## Sb2S3, sheet
DFT-PBEsol results
lattice parameter a: 3.807 Å
b: 10.73 Å
average distance from each atom to its closest neighbor: 2.510 Å
thickness t measured between outermost atomic centres: 4.966 Å

## HfTiSi4 (space group Amm2)
DFT-PBE results
average volume per atom: 15.5 Å3/atom

## Ti3Nb2Cr3N8 (space group Pm)
DFT-PBEsol results
calculated band gap: 0.00 eV

## cubic TaC, at 5 GPa
DFT-PBEsol results
calculated band gap: 0.00 eV

## Na2MgSn (space group P63/mmc), biaxially strained by +3% in the (0001) plane
DFT-PBEsol results
average volume per atom: 28.6 Å3/atom
observed: unstrained Na2MgSn (P63/mmc): volume = 27.85 Å³/atom (293 K, diffraction)

## Nb3Ir (space group Pm-3n)
MACE-MPA-0 (machine-learned potential) results
E_form: -0.42 eV atom⁻¹

## PdNi3Ge2Si2 (space group Pm), at 5 GPa
DFT-PBEsol results
average volume per atom: 12.8 Å3/atom

## Fe3Co2Ni (space group Cmmm), biaxially strained by +1% in the (001) plane
EAM (force field) results
remark: doubtful: it relaxed to a cell whose proportions differ from the given one's by over 8%
E_strain: 0.712 meV per atom
half-trace of the in-plane stress tensor (compression negative): 1.027 GPa

## TaSiC2 (space group P63mc)
DFT-PBEsol results
density ρ: 7.931 g cm⁻³
average distance from each atom to its closest neighbor: 1.958 Å
lattice parameter a: 3.193 Å
c: 11.05 Å
average distance from the Ta site to its 4 nearest neighbors: 2.070 Å

## 1T-TiSe2
PBE+D3(BJ) results
average volume per atom: 20.5 Å3/atom
observed: volume = 21.80 Å³/atom (diffraction)

## SrCaSn2O6 (space group P4/mmm)
DFT-PBE results
calculated band gap: 1.15 eV

## CrMnTe2 (space group P4/mmm)
DFT-PBE results
net magnetic moment μ: 2.16 μB per atom